DFT results

compound & space group & system & theory & remark & result & observed \\
\hline
Ag5F4I & I4/m & +2.25% biaxial strain in the (001) plane & r²SCAN & - & computed energy gap 0.64 eV & - \\
LuMn$_{6}$Se$_{8}$ & Fm-3m & - & HSE & not the ground state & electronic DOS in a window of about ±0.4 eV centered on the Fermi energy 0.145 states/eV per atom; spin polarization P close to the Fermi level 99.58 %; maximum site-projected spin moment 4.567 μB & - \\
Ag$_{2}$SnS$_{2}$Te & Cmc2$_{1}$ & uniaxially strained by +0.5% along [100] & r²SCAN & - & computed smallest direct gap 0.505 eV & - \\
TaTiCo$_{2}$ & Pmmm & atomic ordering with P4/mmm symmetry & GGA-PBEsol & - & electronic DOS in a window of about ±0.4 eV centered on the Fermi energy 1.398 states/eV per atom; ΔE vs. Pmmm order 14.89 meV per atom & - \\
MgNi$_{2}$O$_{5}$ & Cmcm & spin polarization neglected & vdW-DF & - & electronic DOS in a window of about ±0.4 eV centered on the Fermi energy 0.771 states/eV per atom & - \\
C$_{4}$H$_{4}$N$_{8}$ & P2$_{1}$/c & - & r²SCAN+D3(BJ) & - & m$_{e}$* 1.66 mₑ & - \\
Ba$_{2}$SrIn$_{2}$As$_{4}$ & C2/m & +1.6% (001) biaxial strain & HSE & - & maximum first-shell In–neighbour separation r$_{max}$ 2.858 Å; (001) out-of-plane strain -0.956 % & - \\
TaAg$_{6}$Al$_{5}$ & Cmmm & - & SCAN+rVV10 & - & computed energy gap 0.00 eV & - \\
NpBr3 & P63/m & +2.4% biaxial strain in the (0001) plane & HSE & - & mean atomic volume 31.2 A^3/atom & unstrained NpBr3 (P63/m): volume = 29.73 Å³/atom (diffraction) \\
Sn$_{2}$Zn$_{3}$Se$_{2}$Te$_{3}$ & C2/m & - & GGA-PBEsol & - & formation energy -0.27 eV atom⁻¹ & - \\
Pt$_{5}$SSe$_{4}$Te$_{5}$ & P3m1 & - & rev-vdW-DF2 & - & formation energy -0.36 eV atom⁻¹ & - \\
NiAgCu6 & P2/m & at 2.5 GPa & HSE & - & computed energy gap 0.00 eV & - \\
Ca2YS3 & P-3m1 & - & GGA-PBEsol & - & formation energy -2.20 eV atom⁻¹ & - \\
Al$_{6}$N$_{3}$As$_{2}$Sb & Cm & - & r²SCAN & - & length of lattice vector a 11.94 Å; b-axis length 3.533 Å; c-axis length 10.22 Å; density ρ 4.019 g/cm³; average nearest-neighbor distance 2.053 Å; lattice parameter β (conventional cell) 114.3 ° & - \\
PtNb2Se6 & C2/m & at 2 GPa & r²SCAN+rVV10 & - & electronic DOS in a window of about ±0.2 eV centered on the Fermi energy 0.177 states/eV per atom & - \\
C$_{9}$H$_{8}$BrNO & P-1 & - & rVV10 & without LO-TO splitting & highest phonon wavenumber at q = 0 (without LO–TO splitting) 3135 cm^-1 & - \\
Cu$_{2}$SnTe$_{3}$ & Imm2 & +0.5% (010) biaxial strain & r²SCAN & - & maximum first-shell Cu–neighbour separation r$_{max}$ 2.592 Å; (010) out-of-plane strain -0.352 % & - \\
Sr$_{3}$NiN$_{2}$O & P4/mmm & under biaxial strain of +1.5% in the (001) plane, other dimensions fixed & HSE & - & maximum site-projected spin moment 1.224 μB & - \\
Pd$_{4}$Cd$_{3}$ & R-3 & - & r²SCAN & - & formation energy -0.42 eV atom⁻¹ & - \\
LiGe$_{2}$ & R-3m & - & LDA & - & electronic DOS in a window of about ±0.2 eV centered on the Fermi energy 0.330 states/eV per atom; Fermi velocity averaged over the Fermi surface 7.715 10⁵ m/s & - \\
BaAgAlF$_{6}$ & P312 & 6 GPa & HSE & - & computed energy gap 5.12 eV & - \\
PbZn$_{4}$Te$_{5}$ & I4/mmm & - & r²SCAN & - & power reflection coefficient at 589 nm 48.33 %; optical constant n at 589 nm 4.453; extinction coefficient at 589 nm 2.176; optical constant n at 193 nm 1.177; extinction coefficient at 193 nm 1.706 & - \\
In$_{3}$As$_{2}$Sb & Immm & - & GGA-PBEsol & - & electronic DOS in a window of about ±0.2 eV centered on the Fermi energy 0.532 states/eV per atom & - \\
BiSbP$_{2}$Te$_{6}$ & Cm & -3% (100) biaxial strain & r²SCAN+D3(BJ) & - & length of lattice vector a 14.86 Å; b-axis length 3.982 Å; c-axis length 10.11 Å; density ρ 6.470 g/cm³; average nearest-neighbor distance 2.743 Å; smallest first-neighbour distance of tellurium 2.537 Å & - \\
C$_{6}$N$_{12}$O$_{16}$ & P2$_{1}$/c & 1 GPa & DD-PBE0 & - & computed smallest direct gap 5.715 eV & - \\
NbZr2Te3SSe2 & Cm & - & HSE06+D3(BJ) & - & formation energy -1.10 eV atom⁻¹ & - \\
V$_{3}$FeAl$_{2}$C$_{2}$ & P3m1 & - & LDA & - & electronic DOS in a window of about ±0.2 eV centered on the Fermi energy 0.552 states/eV per atom; spin polarization P close to the Fermi level -15.70 %; maximum site-projected spin moment 1.417 μB & - \\
CsRbCaFeH$_{6}$ & P3m1 & - & r²SCAN & - & m$_{e}$* 0.61 mₑ & - \\
LuAlB2O6 & R-3 & +2.4% biaxial strain in the (0001) plane & HSE & - & length of lattice vector a 4.789 Å; c-axis length 14.80 Å; density ρ 5.414 g/cm³; average nearest-neighbor distance 1.531 Å; smallest first-neighbour distance of boron 1.384 Å; maximum first-shell B–neighbour separation r$_{max}$ 1.384 Å & - \\
Ta3NbMo2 & I4/mmm & I4/mmm order with 67% unlike pairs & WC & - & electronic DOS in a window of about ±0.4 eV centered on the Fermi energy 1.004 states/eV per atom & - \\
Ca$_{6}$Fe$_{2}$O & Fm-3m & - & r²SCAN & doubtful: the run may have ended in a false, metastable or unconverged electronic or spin state & formation energy -0.27 eV atom⁻¹ & - \\
CaCuO$_{2}$ & Cmmm & 12 GPa & r²SCAN & - & length of lattice vector a 5.295 Å; b-axis length 10.80 Å; c-axis length 3.011 Å; density ρ 5.232 g/cm³; average nearest-neighbor distance 2.021 Å; smallest first-neighbour distance of calcium 2.360 Å & - \\